Calculated properties

Calculations on orthorhombic CsSH in Pnma with r²SCAN yield a crystal density of 3.49 g/cm³, a decomposition energy (negative if stable) of -180 meV per atom and an E_coh per atom of 2.93 eV per atom. With r²SCAN+rVV10, we obtain for TiTa4C5 in I4/m a formation energy of -0.82 eV per atom. Calculations on tetragonal Na4SnS4 in P-421c with HSE yield a computed smallest direct band-gap energy Eg,dir of 3.21 eV. With r²SCAN, we obtain for orthorhombic Cu4Sc2S5 in Cmc21 a net spin moment of 0.00 μ_B/atom. Experimentally, RbLaSe2 (R-3m) has a volume of 33.60 Å³/atom (153 K, diffraction). Calculations on rhombohedral RbLaSe2 in R-3m with r²SCAN+rVV10 yield a V/N of 33.6 Å³ per atom. Calculations on tetragonal K2NiCl5 in P4/mmm with r²SCAN+U+rVV10 yield a V/N of 26.4 Å³ per atom. Calculations on tetragonal Ag2ZnI4 in I-4 with GGA-PBE yield a V/N of 37.5 Å³ per atom. With r²SCAN+U+rVV10, we obtain for tetragonal Cs2FeAuCl6 in I4/mmm a maximum atomic magnetic moment μ_max of 3.91 Bohr magnetons, a μ_0M_s of 0.00 T and an energy by which FM order is favored over the best competing order of -117 meV per magnetic atom. With PBEsol, on the structure from r²SCAN+rVV10, of the electrons alone, we obtain for orthorhombic CsAuO in Pnma an index of refraction (GGA-PBEsol) of 2.041 and a birefringence Δn calculated with PBEsol of 0.633. With r²SCAN, we obtain for orthorhombic Ca6NiHg3 in Immm a net spin moment of 0.00 μ_B/atom. With r²SCAN, we obtain for monoclinic MnFeO3 in C2/m a V/N of 11.1 Å³ per atom. Calculations on CsCo2Bi2 in I4/mmm with r²SCAN (remark: the magnetic order is undecided) yield a maximum atomic magnetic moment μ_max of 1.98 Bohr magnetons, a μ_0M_s of 0.00 T, an absolute value of the spin polarization at EF of 0.0 % and an energy by which FM order is favored over the best competing order of -1 meV per magnetic atom. Measurements on LiIO4 (P21/c) find a volume of 14.40 Å³/atom (diffraction). With r²SCAN, we obtain for monoclinic LiIO4 in P2/c a V/N of 11.1 Å³ per atom. Calculations on rhombohedral LiB3 in R-3m with r²SCAN yield a net spin moment of 0.00 μ_B/atom. Calculations on trigonal Cs2RuH6Te in P-3m1 with r²SCAN yield a V/N of 20.6 Å³ per atom. With HSE, we obtain for orthorhombic FeHPO3 in Pnma a V/N of 10.0 Å³ per atom.